{"compound": "MgBeS4", "space_group": "P21/c", "method": "PBE", "mean bond length between the S site and its 4 nearest neighbours [Å]": 2.378}
{"compound": "CSi7", "space_group": "Amm2", "method": "GFN1-xTB (tight binding)", "density of states within about 0.2 eV of the Fermi energy [states/eV per atom]": 0.129}
{"compound": "SnGe2Si2", "space_group": "R3m", "method": "PET-OMAD-S (machine-learned potential)", "polycrystalline shear modulus in the Voigt-Reuss-Hill approximation [GPa]": 30.14, "Hill Young's modulus E_H [GPa]": 78.29, "elastic tensor component C11 [GPa]": 104.2, "elastic tensor component C12 [GPa]": 41.05, "elastic tensor component C13 [GPa]": 43.21, "elastic tensor component C33 [GPa]": 121.4}
{"compound": "Mg2ZrSnO6", "space_group": "Fm-3m", "method": "PBEsol", "effective mass of electrons [m_0]": 0.26}
{"compound": "Sn5C3", "space_group": "P-43m", "method": "vdW-DF-C09", "density of states within about 0.2 eV of the Fermi energy [states/eV per atom]": 0.237}
{"compound": "GeSe", "system": "sheet", "method": "PBE", "lowest zone-center optical phonon frequency (negative if imaginary) [cm^-1]": 73.90}
{"compound": "BiInSe3", "system": "two-dimensional structure, under an in-plane biaxial strain of +1.6%", "method": "PBE+SOC", "remark": "doubtful", "ionization potential [eV]": 6.12}
{"compound": "monoclinic ordered Ta0.5Nb0.5Bi", "space_group": "Pc, monoclinic", "method": "PBE", "remark": "doubtful: it includes the strain energy of another functional's geometry", "heat of formation [eV/atom]": 0.42}
{"compound": "CaF2-type CoSi2", "method": "PBEsol", "computed bandgap energy [eV]": 0.00}
{"compound": "MgO", "space_group": "Fm-3m", "system": "+1.5% biaxial strain in the (111) plane", "experiment": "unstrained MgO (fcc, Fm-3m): a = 4.2 Å; unstrained MgO (periclase, Fm-3m): density = 3.58 g/cm³ (298 K)", "method": "PBEsol", "unit-cell edge length a [Å]": 4.244, "density [g/cm3]": 3.502, "average nearest-neighbor distance [Å]": 2.122, "minimum first-shell distance around Mg [Å]": 2.122, "longest Mg bond length in the first coordination shell [Å]": 2.122, "relative change in the (111) interplanar spacing [%]": -0.539}
{"compound": "trigonal GaAl2As3", "space_group": "P3m1, trigonal", "system": "using the GaAl2P3 cell parameters", "method": "PBEsol", "remark": "without LO-TO splitting", "highest optical phonon frequency at Γ [cm^-1]": 419}
{"compound": "orthorhombic AuAgCd2", "space_group": "Pmm2, orthorhombic", "method": "optB88-vdW", "density of states at the Fermi energy [states/eV per atom]": 0.255, "average v_F [10⁵ m/s]": 13.54}
{"compound": "AlN", "system": "[0001] axis strained uniaxially by -1%", "experiment": "unstrained AlN (P63mc): volume = 10.43 Å³/atom (diffraction)", "method": "MEAM (force field)", "volume per atom [Å^3/atom]": 10.4}
{"compound": "W4SSe6Te", "space_group": "Cm", "system": "-2.25% biaxial strain in the (100) plane", "method": "GFN1-xTB (tight binding)", "volume per atom [Å^3/atom]": 17.9}
{"compound": "TaNb3P4", "space_group": "P1", "system": "P1 order with 38% unlike pairs", "method": "MACE-MPA-0 (machine-learned potential)", "volume per atom [Å^3/atom]": 15.5}
{"compound": "tetragonal ordered Sc0.5Al0.5N", "space_group": "P4/mmm, tetragonal", "method": "PBEsol", "volume per atom [Å^3/atom]": 9.9}